Calculated properties

SCAN gives CuSe (F-43m) a mean density of states in a window of roughly ±0.2 eV centred on EF of 0.792 states/eV per atom and an average electron speed at the Fermi level of 5.373 10⁵ m/s. PET-OMat-S (machine-learned potential) predicts that cubic TiH₂ (remark: without LO-TO splitting) has a top zone-centre optical mode of 1274 cm^-1. SevenNet-l3i5 (machine-learned potential) predicts that NbV₂W₃ (Cmmm, orthorhombic) has an arithmetic mean of the Voigt and Reuss shear moduli of 58.56 GPa and a modulus of elasticity (Hill average) of 163.8 GPa. PBE+D3(BJ) gives VSnS₄ (P3̄m1, trigonal) (on the lattice of VSnSe4) a mean density of states in a window of roughly ±0.4 eV centred on EF of 0.506 states/eV per atom, a degree of spin polarisation around EF of 84.93 % and a largest atomic spin magnetic moment of 1.300 μB. PBE predicts that Al₃Ta₃N₈ (P6̄, hexagonal) (at 15 GPa) has a calculated Eg of 0.60 eV. PBE predicts that Mg₄GeBr₄ (P4̄3m, cubic) has a calculated lowest direct bandgap of 0.719 eV. PBE gives SiGe (I4̄m2, tetragonal) a mean density of states in a window of roughly ±0.2 eV centred on EF of 0.363 states/eV per atom. PBEsol gives CaGa2 (P63/mmc) (+2% biaxial strain in the (0001) plane) a volume per atom of 21.0 Å³/atom. PBEsol predicts that Cd₂SSe (P4̄m2, tetragonal) has a calculated lowest direct bandgap of 0.844 eV. r2SCAN gives FeB-type TiSi (Pnma) (+3% uniaxial strain along [001]) a volume per atom of 15.0 Å³/atom. PBE+U predicts that Ni₂WO₆ (P4₂/mnm, tetragonal) has a volume per atom of 10.7 Å³/atom. PBE predicts that Pb₂ZnSSe₂ (Cm, monoclinic) has a volume per atom of 28.7 Å³/atom. LDA predicts that NbN (P63mc) has a mean density of states in a window of roughly ±0.2 eV centred on EF of 0.298 states/eV per atom, an average electron speed at the Fermi level of 3.353 10⁵ m/s, an arithmetic mean of the Voigt and Reuss shear moduli of 47.05 GPa, a modulus of elasticity (Hill average) of 132.9 GPa, a ΔE relative to the WC-type structure of 488.4 meV/atom and an isotropic Poisson ratio (VRH) of 0.413. Measurements on NbN (hexagonal epsilon-NbN, P63/mmc) find a shear modulus of 200.5 GPa (ceramic, 300 K, ultrasonic interferometry) and a Poisson's ratio of 0.272 (ceramic, 300 K, ultrasonic interferometry). Measurements on NbN (ε, hexagonal, P63/mmc) find a Young's modulus of 480 GPa. PBEsol predicts that vacancy-ordered double perovskite Cs2TeCl6 (Fm-3m) has a mh* (harmonic average over directions) of 2.099 m_0. PBE gives MgZnO₂ (Pmn2₁, orthorhombic) (-3% uniaxial strain along [010]) a lowest q = 0 optical phonon frequency ν_opt (minus sign if imaginary) of 109.4 cm^-1. HSE06 gives LuCrO₃ (Pnma, orthorhombic) (remark: not the ground state) a calculated Eg of 4.19 eV. LDA gives InAlSb₂ (P3m1, trigonal) a calculated lowest direct bandgap of 0.469 eV. vdW-DF-cx gives Mg₇Li (P6̄m2, hexagonal) a volume per atom of 22.4 Å³/atom. AM05 predicts that ZrNi₃ (Pm3̄m, cubic) has a volume per atom of 12.6 Å³/atom. Measurements on ZrNi3 (P63/mmc) find a volume of 13.13 Å³/atom (diffraction). PBEsol gives VNb₂TaO₈ (P2/m, monoclinic) a formation energy per atom of -2.71 eV atom⁻¹. PBEsol gives HfVN₂ (P6̄m2, hexagonal) a lowest q = 0 optical phonon frequency ν_opt (minus sign if imaginary) of 190.7 cm^-1. LDA gives RuSe2 (P-3m1) (remark: doubtful: it includes the strain energy of another functional's geometry) a ΔE relative to the pyrite structure of 330.7 meV/atom. PBEsol predicts that CaPbH₄ (P6̄m2, hexagonal) has a calculated Eg of 0.00 eV. GFN1-xTB (tight binding) predicts that AlB₃N₄ (Imm2, orthorhombic) (at 0.5 GPa) (remark: doubtful: it relaxed to a cell whose proportions differ from the given one's by over 8%) has a calculated Eg of 0.82 eV.